Calculated properties

compound & symmetry & system & method & calculated band gap [eV] & experiment \\
\hline
PdNiSn2 & Pmc21 & +3% uniaxial strain along [010] & GGA-PBE & 0.0 & - \\
PbAs$_{2}$O$_{6}$ & P$\bar{3}$1m & at 2.5 GPa & HSE & 3.7 & - \\
wurtzite BP & - & - & GW (G₀W₀@PBE) & 1.8 & BP (adamantine, F-43m): band gap = 2.0 eV (300 K) \\
GeSi$_{2}$N$_{4}$ & Imma & (001) biaxial strain, ε = +0.8% & HSE06@PBE & 3.1 & - \\
WMoS4 & Cm & - & GGA-PBE & 0.9 & WMoS4 (alloy, P63/mmc): band gap = 1.4 eV (photoluminescence at ambient conditions) \\
ZnSiO$_{3}$ ilmenite & - & - & HSE06@PBE & 5.9 & - \\
ordered Sc$_{1.5}$Al$_{1.5}$YN$_{4}$ & Cm & cell parameters taken from Sc$_{3}$In$_{2}$Al$_{3}$N$_{8}$ & GGA-PBE & 0.6 & - \\
WTeO$_{6}$ & P2$_{1}$ & - & r²SCAN & 1.0 & - \\
NaGaSSe & P3m1 & - & PBE+D3 & 0.0 & - \\
InGa$_{2}$BN$_{4}$ & Pm & - & GW (G₀W₀@PBE) & 2.2 & - \\
ordered In$_{0.25}$Al$_{0.75}$P & P3m1 & (11$\bar{2}$0) biaxial strain, ε = +3% & rSCAN & 1.5 & - \\
LaTaO$_{4}$ & Cmmm & cell parameters taken from YTaO$_{4}$ & HSE & 3.9 & - \\